{"compound": "silver periodate", "space_group": "I-42m, no. 121", "experimental value": "AgIO4 (I41/a): volume 14.51 Å³/atom (diffraction)", "method": "r2SCAN+rVV10", "average volume per atom [Å³ per atom]": 15.2}
{"compound": "alpha-Y2Si2O7", "space_group": "P-1", "experimental value": "volume 11.89 Å³/atom (diffraction)", "method": "r²SCAN", "average volume per atom [Å³ per atom]": 11.9}
{"compound": "Na3MoO3N", "space_group": "Pmn21", "experimental value": "volume 15.96 Å³/atom (diffraction)", "method": "r²SCAN", "average volume per atom [Å³ per atom]": 15.7}
{"compound": "HgS", "space_group": "P6222", "experimental value": "HgS (F-43m): volume 25.05 Å³/atom (diffraction)", "method": "PBE", "average volume per atom [Å³ per atom]": 23.9}
{"compound": "sodium tetrafluoroberyllate", "space_group": "Fddd, no. 70", "experimental value": "Na2BeF4 (P21/c): volume 12.51 Å³/atom (diffraction)", "method": "PBE", "average volume per atom [Å³ per atom]": 12.6}
{"compound": "CaPt2Ge", "space_group": "P63/mmc", "method": "r2SCAN+rVV10", "average volume per atom [Å³ per atom]": 19.3}
{"compound": "Ag₃GdLi₆", "space_group": "C2/m, no. 12", "method": "r²SCAN", "average volume per atom [Å³ per atom]": 18.8}
{"compound": "lithium cobalt oxide", "space_group": "P2₁/m, no. 11", "system": "without spin polarization", "experimental value": "LiCoO2 (R-3m): volume 8.04 Å³/atom (298 K, diffraction)", "method": "r²SCAN", "average volume per atom [Å³ per atom]": 8.0}
{"compound": "vacancy-ordered double perovskite Cs2SnCl6", "space_group": "Fm-3m", "experimental value": "volume 30.97 Å³/atom (diffraction)", "method": "r2SCAN+rVV10", "average volume per atom [Å³ per atom]": 30.2}
{"compound": "RuSr₂H₆", "space_group": "Fm-3m, no. 225", "experimental value": "volume 12.19 Å³/atom (diffraction)", "method": "r²SCAN", "average volume per atom [Å³ per atom]": 12.2}
{"compound": "skutterudite cobalt triarsenide", "experimental value": "volume 17.26 Å³/atom (diffraction)", "method": "r2SCAN+rVV10", "average volume per atom [Å³ per atom]": 17.1}
{"compound": "Mg2Al2SbN5", "space_group": "P21", "method": "r²SCAN", "average volume per atom [Å³ per atom]": 12.1}
{"compound": "Hf3Re3Si2C", "space_group": "P-62m", "method": "r²SCAN", "average volume per atom [Å³ per atom]": 14.6}
{"compound": "Re₂N", "space_group": "P6₃/mmc, no. 194", "method": "r²SCAN", "average volume per atom [Å³ per atom]": 11.4}
{"compound": "Cs₂C₃O₇", "space_group": "P2₁, no. 4", "method": "r²SCAN", "average volume per atom [Å³ per atom]": 18.8}
{"compound": "MgTlLi₃Te₃", "space_group": "Pmm2, no. 25", "system": "without spin polarization", "method": "r2SCAN+rVV10", "average volume per atom [Å³ per atom]": 27.5}